FeNi6In (space group P4/mmm) was studied in vdW-DF2 (remark: doubtful: it includes the strain energy of another functional's geometry), where its ΔEf equals 0.11 eV per atom.

InAl2AsBi2 (space group Cm) was studied in r²SCAN, where its separation of the closest pair of atoms equals 2.465 angstrom.

The (100) facet of NbRuAl2 (space group I-4m2) (3.9-Å-thick slab) was studied in rSCAN, where its work function equals 4.01 eV.

The (010) facet of ordered CuIn0.5Al0.5O2 (space group C2/m) (4.6-Å-thick slab) was studied in RPBE, where its theoretical energy band gap equals 0.43 eV.

The (100) facet of Ni2InSb (space group Pmn2_1) (7.7-Å-thick slab) was studied in GGA-PBE, where its density of electronic states g(E) within roughly 0.2 eV on either side of the Fermi level equals 0.578 states/eV per atom.

Within r2SCAN+D3(BJ), a substitutional S impurity at the N site (site 3 of 4) in germanium(IV) nitride (Ge3N4) (space group P31c) (site fraction 1/16) is found to have a total spin moment per cell of 1 Bohr magnetons and a largest on-site spin moment of 0.136 Bohr magnetons.

Cs2Na2PBr (space group P4mm) was studied in GGA-PBE, where its ΔEf equals -0.78 eV per atom.

Within r²SCAN, the (010) facet of Cd2ZnSeTe2 (space group Imm2) (4.4-Å-thick slab) is found to have an ionization potential of 5.46 eV.

HgZnSSe (space group P3m1) was studied in HSE06@PBE, where its theoretical smallest valence-to-conduction band gap at the same k-point equals 1.186 eV.

Al2PAs (space group P-4m2) was studied in HSE03, where its theoretical widest band gap in the vicinity of the Fermi level equals 1.771 eV and its theoretical energy gap between occupied and unoccupied states equals 1.771 eV.

As measured, CaTiO3 (Pnma) has an electronic permittivity of 6 (square of refractive index). As measured, CaTiO3 (perovskite, Pnma) has a refractive index of 2.34 (at 589 nm) and a size of the birefringence of 0.017 (at 589 nm). Within GGA-PBEsol, tetragonal calcium titanium oxide is found to have a mean high-frequency relative permittivity of 6.362, a long-wavelength index of refraction (isotropic average) of 2.522 and a birefringence Δn (ne − no) of 0.012.

When PtSn4 (Ccce) is measured, the volume is 23.39 Å³/atom (diffraction). PtSn4 (space group Ccce) was studied in GGA-PBE, where its volume per atom equals 25.3 Å^3/atom.

The (110) facet of HfSnO4 (space group C2/m) (11.3-Å-thick slab) was studied in GGA-PBEsol (remark: doubtful: it includes the strain energy of another functional's geometry), where its surface energy equals 0.95 J m⁻².

In experiments on HfO2 (phase not stated), the band gap is 5.6 eV (approximate, gate dielectric). A neutral Hf vacancy in HfO2 (space group P42/nmc) (24-atom cell) was studied in AM05, where its theoretical widest band gap in the vicinity of the Fermi level equals 3.511 eV and its theoretical energy gap between occupied and unoccupied states equals 0.000 eV.

A nanosheet of Ga6Te3SeS2 was studied in PBE+D4 (remark: doubtful: it includes the strain energy of another functional's geometry), where its ΔEf equals -0.36 eV per atom.

A substitutional Ba impurity at the Nd site in LaNdH6 (space group R-3m) (site fraction 1/4) was studied in GGA-PBE, where its substitution energy equals 1.86 eV.

Within LDA, a substitutional P impurity at the S site (site 1 of 3) in dicopper tin trisulfide (Cu2SnS3) (space group Cc) (doped with 16.7% phosphorus) is found to have a theoretical energy gap between occupied and unoccupied states of 0.000 eV.

Within GGA-PBEsol, a substitutional Cd impurity at the Ga site in ordered Sc0.25In0.5Ga0.25N (space group P3m1) (site fraction 1/4) (remark: doubtful: the moment doesn't fit the electron count, so bands are partly filled on this k-mesh) is found to have a total spin moment per cell of 0.750 Bohr magnetons and a largest on-site spin moment of 0.127 Bohr magnetons.

The (001) facet of SnOS (space group P2_13) (5.7-Å-thick slab) was studied in GGA-PBE (remark: doubtful: it includes the strain energy of another functional's geometry), where its surface energy equals 0.12 J m⁻².

Within GGA-PBE, the (010) facet of GeCSi6 (space group Cm) (5.6-Å-thick slab) is found to have a surface energy of 1.19 J m⁻².

A neutral B interstitial in ZrTiN2 (space group R-3m) (28-atom cell, from the pure elements) was studied in SevenNet-0 (machine-learned potential), where its energy of formation equals 2.41 eV.

In experiments on TiO2 (rutile, P42/mnm), the mean surface energy is 2.2 J/m² (anhydrous surface). Within PBE+U, the (100) facet of rutile titania (space group P4_2/mnm) (6.9-Å-thick slab) (remark: doubtful: it includes the strain energy of another functional's geometry) is found to have a surface energy of 0.85 J m⁻².

The (001) surface of Fe2Mn (space group I4/mmm) (10.6 Å film) was studied in MEAM (force field), where its surface energy equals 2.30 J m⁻².

A substitutional Se impurity at the P site (site 3 of 4) in Al2InP2As (space group Cm) (doped with 12.5% selenium) was studied in GGA-PBE, where its lattice constant a equals 21.20 angstrom, its b-axis length equals 4.043 angstrom, its cell length c equals 7.091 angstrom, its mean dopant–neighbour distance over the 4 closest atoms equals 2.648 angstrom and its volume change per atom equals 1.628 %.

In2GaSb3 (space group I-4m2) was studied in PET-OMat-S (machine-learned potential), where its G_Hill equals 19.42 GPa, its isotropic Young's modulus in the Voigt–Reuss–Hill (VRH) scheme equals 49.61 GPa, its C11 equals 66.47 GPa, its C12 equals 15.55 GPa, its C13 equals 28.95 GPa and its C33 equals 54.09 GPa.

Within GGA-PBE, a substitutional Ag impurity at the Hg site in MgPtHgSi (space group P6_3mc) (site fraction 1/8) is found to have a lattice constant a of 4.314 angstrom, a cell length c of 8.970 angstrom, a mean dopant–neighbour distance over the 11 closest atoms of 2.871 angstrom and a volume change per atom of -1.063 %.

The (010) facet of Mo3Al (space group Immm) (8.8-Å-thick slab) was studied in r2SCAN+rVV10 (remark: doubtful: it includes the strain energy of another functional's geometry), where its surface energy equals 2.86 J m⁻².

Within GGA-PBEsol, Ga6AsP3N2 (space group P1) is found to have a volume per atom of 17.0 Å^3/atom.

Within GGA-PBEsol, Sc2TiSiO7 (space group Cm) is found to have a softest optical mode frequency at q = 0 (negative if unstable) of 139.7 1/cm.

Measurements on AgInSe2 (I-42d) find a formation enthalpy of -241.8 kJ/mol. Within PET-OMAD-S (machine-learned potential), tetragonal silver indium diselenide is found to have a ΔEf of -0.37 eV per atom.

The (100) facet of tetragonal BaCu2S2 (7.7-Å-thick slab) was studied in rSCAN (remark: doubtful: it includes the strain energy of another functional's geometry), where its surface energy equals 0.73 J m⁻².

Within PW91, a neutral C-on-N antisite in Hf2CN (space group R-3m) (simulation box of 28 atoms) is found to have a density of electronic states g(E) within roughly 0.4 eV on either side of the Fermi level of 0.220 states/eV per atom.